compound & symmetry & system & method & remark & result & expt. \\
\hline
AlGa$_{4}$InP$_{6}$ & #146 & biaxially strained by -1% in the (0001) plane & MACE-MPA-0 (machine-learned potential) & - & volume 21.6 Å³ per atom & - \\
BaO$_{6}$SrZr$_{2}$ & #225 & - & DFT-r2SCAN & doubtful: it includes the strain energy of another functional's geometry & energy of formation -3.62 eV per atom & - \\
AlHSnSr & #156 & - & DFT-r2SCAN & - & volume 22.4 Å³ per atom & - \\
TiMo2TaTe8 & Pmm2 & - & DFT (LDA) & doubtful: it includes the strain energy of another functional's geometry & energy of formation -0.30 eV per atom & - \\
elpasolite Cs2NaBiF6 & Fm-3m & - & HSE06@PBE & - & calculated smallest direct gap 6.591 eV & - \\
S$_{4}$Se$_{2}$Sn$_{2}$Ti & #164 & biaxially strained by -0.8% in the (0001) plane & PBE+D3(BJ) & - & energy relative to the unstrained cell 1.394 meV/atom; mean in-plane stress, positive in tension -1.210 GPa & - \\
InSe & #140 & - & DFT-PBEsol & - & density 6.135 g/cm³; mean distance to the nearest neighbour 2.801 Å; lattice constant a 7.907 Å; lattice constant c 6.711 Å; mean distance from the Se site to its 2 nearest neighbours 2.616 Å & InSe (rhombohedral, R3m): density 5.53 g/cm³ \\
Ag2PtF6 & P-3m1 & - & PET-MAD-S 1.6+D3(BJ) (machine-learned potential) & doubtful: the cell is unstable against strain in DFT & shear modulus (Hill average) 15.40 GPa; Young's modulus (Hill average) 42.82 GPa; elastic constant C11 103.6 GPa; elastic constant C12 56.42 GPa; elastic constant C13 50.13 GPa; elastic constant C33 76.32 GPa & - \\
S$_{2}$Se$_{2}$SnTi & #10 & -3% equibiaxial strain in (100), other strain components zero & PBE+D3(BJ) & - & density of states within about 0.2 eV of the Fermi level 0.213 states/eV per atom; energy relative to the unstrained cell 19.29 meV/atom; mean in-plane stress, positive in tension -4.853 GPa & - \\
CGa$_{2}$O & #156 & - & DFT-PBE & - & energy of formation -0.45 eV per atom & - \\
HgY & #166 & - & WC & - & energy of formation -0.44 eV per atom & - \\
NaO$_{4}$SnV & #26 & - & PBE+U & - & volume 12.2 Å³ per atom & - \\
HfN$_{2}$Nb & #12 & R-3m configuration & DFT-PBEsol & - & density of states within about 0.4 eV of the Fermi level 0.342 states/eV per atom; energy relative to the Cm order -2.337 meV/atom & - \\
Ga$_{4}$S$_{2}$SeTe & #156 & biaxially strained by -1% in the (0001) plane & PET-MAD-S 1.6+D3(BJ) (machine-learned potential) & - & volume 23.9 Å³ per atom & - \\
O$_{4}$SiSn & #4 & +1.8% shear deformation between [100] and [010] & HSE06@PBE & - & calculated smallest direct gap 4.379 eV & - \\
MgNa$_{2}$Sn & #194 & biaxially strained by +3% in the (0001) plane & DFT-PBEsol & - & lattice constant a 5.170 Å; lattice constant c 9.882 Å; density 2.744 g/cm³; mean distance to the nearest neighbour 3.120 Å; shortest distance from Sn to its first shell of neighbours 2.985 Å; longest distance from Sn to its first shell of neighbours 2.985 Å & unstrained MgNa2Sn (P63/mmc): a = 5.049, c = 10.095 Å (293 K, diffraction) \\